{"compound": "orthorhombic Sr4AgCu3", "space_group": "Pmm2", "method": "BEEF-vdW", "V/N [A^3/atom]": 30.4}
{"compound": "monoclinic CoAgRu6", "space_group": "P2/m", "method": "AM05", "average DOS within approximately ±0.2 eV of the Fermi level [states/eV per atom]": 1.112, "spin polarization near EF [%]": -17.15, "largest on-site spin moment [Bohr magnetons]": 1.433}
{"compound": "cubic La2BiScSe6", "space_group": "Fm-3m", "system": "at 1 GPa", "method": "LDA", "calculated minimum direct band gap [eV]": 0.880}
{"compound": "monoclinic Co4Pt5Ni", "space_group": "P2/m", "method": "BEEF-vdW", "net magnetization [μB/atom]": 0.99}
{"compound": "orthorhombic YGa2", "space_group": "Cmcm", "method": "r2SCAN", "average DOS within approximately ±0.2 eV of the Fermi level [states/eV per atom]": 0.493}
{"compound": "cubic Sc2GeTe4", "space_group": "Fd-3m", "method": "HSE06", "electron effective mass [m0]": 0.39}
{"compound": "TlHBr2", "space_group": "I4/mcm", "system": "+4.5% shear strain between [110] and [001]", "method": "PBEsol", "calculated band gap [eV]": 2.06}
{"compound": "Ca2HgO3", "space_group": "Immm", "method": "r2SCAN+D3(BJ)", "V/N [A^3/atom]": 13.8}
{"compound": "rhombohedral Ba2MgN6Si6O6", "space_group": "R-3", "method": "SevenNet-l3i5 (machine-learned potential)", "V/N [A^3/atom]": 14.5}
{"compound": "monoclinic AuNiS2", "space_group": "P2/c", "method": "PBEsol+DMFT", "largest persistent d-electron local moment in the paramagnet [Bohr magnetons]": 0.276, "largest unscreened (instantaneous) d-shell local moment [Bohr magnetons]": 1.140, "effective mass enhancement": 1.391}
{"compound": "trigonal HfSnS2Te2", "space_group": "P-3m1", "method": "r2SCAN+D3(BJ)", "average DOS within approximately ±0.2 eV of the Fermi level [states/eV per atom]": 0.168}
{"compound": "rutile WO2", "method": "HSE06", "average DOS within approximately ±0.2 eV of the Fermi level [states/eV per atom]": 0.149}
{"compound": "tetragonal UNiGa5", "space_group": "P4/mmm", "method": "r2SCAN", "remark": "not the ground state; doubtful", "largest on-site spin moment [Bohr magnetons]": 2.070}
{"compound": "rhombohedral Cr2Te3", "space_group": "R-3", "system": "in the unit cell of Ti2Te3", "method": "MS-B86bl", "average DOS within approximately ±0.2 eV of the Fermi level [states/eV per atom]": 0.217, "spin polarization near EF [%]": 76.24, "largest on-site spin moment [Bohr magnetons]": 3.297, "experiment": "unstrained Cr2Te3 (trigonal, Cr-deficient NiAs-type, P-31c): ordered moment 2.6 μB (for Cr, neutron diffraction)"}
{"compound": "Sc3InGa2Al4P10", "space_group": "C2", "method": "PET-MAD-S 1.6 (machine-learned potential)", "remark": "without LO-TO splitting", "maximum zone-center phonon frequency (no LO-TO splitting) [cm⁻¹]": 465}
{"compound": "rhombohedral CdGaPTe", "space_group": "R3m", "method": "PET-OMAD-S (machine-learned potential)", "compression modulus [GPa]": 54}